{"formula": "SrPbGe2O6", "sg": "Fm-3m, cubic", "case": "ε_[111] = -0.75%, uniaxial", "xc": "HSE06", "calculated lowest direct band-gap energy E_dir [eV]": 1.950, "E_strain [meV/atom]": 0.817, "uniaxial stress σ (positive in tension) [GPa]": -2.871}
{"formula": "Hg2Ga3AlIn2", "sg": "Immm, orthorhombic", "xc": "SevenNet-l3i5 (machine-learned potential)", "formation energy [eV per atom]": 0.05}
{"formula": "Hf3Ta2WN6", "sg": "P3m1, trigonal", "case": "ε_[11-20] = -3%, uniaxial", "xc": "PBEsol", "DOS within ~0.4 eV of E_F [states/eV per atom]": 0.298, "E_strain [meV/atom]": 15.12, "uniaxial stress σ (positive in tension) [GPa]": -15.42}
{"formula": "In2AsSb", "sg": "R3m, rhombohedral", "xc": "PBEsol", "formation energy [eV per atom]": -0.11}
{"formula": "Fe3Ge", "sg": "Pm-3m", "case": "+1% uniaxial strain along [001]", "measured": "unstrained Fe3Ge (Pm-3m): ordered moment = 2.2 μB (for Fe, magnetization and Mossbauer spectroscopy)", "xc": "LDA", "DOS within ~0.2 eV of E_F [states/eV per atom]": 1.152, "mean Fermi speed [10⁵ m/s]": 1.856, "electron spin polarization in an energy window around E_F [%]": -42.46, "largest atomic spin magnetic moment [μB]": 1.881, "E_MCA (positive: easy axis, negative: easy plane) [meV/atom]": 0.019, "MAE per unit volume (positive for easy-axis anisotropy) [MJ/m³]": 0.268}
{"formula": "BaCoSn3", "sg": "I4mm, tetragonal", "xc": "PBEsol", "mean atomic volume [A^3/atom]": 24.5}
{"formula": "CsCoO2", "sg": "Fd-3m, cubic", "xc": "r²SCAN", "mass density [g/cm³]": 4.900, "mean NN distance [Å]": 2.252, "a-axis lattice constant [Å]": 8.466, "mean Co-site bond distance (CN = 4) [Å]": 1.833}
{"formula": "InAlPAs", "sg": "P3m1", "case": "+3% uniaxial strain along [1-100]", "xc": "GFN1-xTB (tight binding)", "E_strain [meV/atom]": 3.957, "uniaxial stress σ (positive in tension) [GPa]": 1.832}
{"formula": "Ba2SnSb2", "sg": "Immm", "xc": "MACE-MPA-0 (machine-learned potential)", "shear modulus (VRH average) [GPa]": 16.04, "Hill Young's modulus E_H [GPa]": 41.96, "ν_H": 0.308, "longitudinal wave speed c_L in a polycrystal [km s⁻¹]": 3.144, "polycrystalline transverse sound velocity [km s⁻¹]": 1.657, "Debye temperature derived from elastic moduli [K]": 166.8}
{"formula": "NiCu5Al4", "sg": "P3m1", "xc": "PBEsol", "total magnetic moment per atom [μ_B/atom]": 0.02}
{"formula": "Pt2In", "sg": "P6_3/mmc, hexagonal", "xc": "HSE06", "mean atomic volume [A^3/atom]": 16.8}
{"formula": "Ge2H12B2N2", "sg": "P2_1/c, monoclinic", "xc": "HISS", "calculated lowest direct band-gap energy E_dir [eV]": 5.597}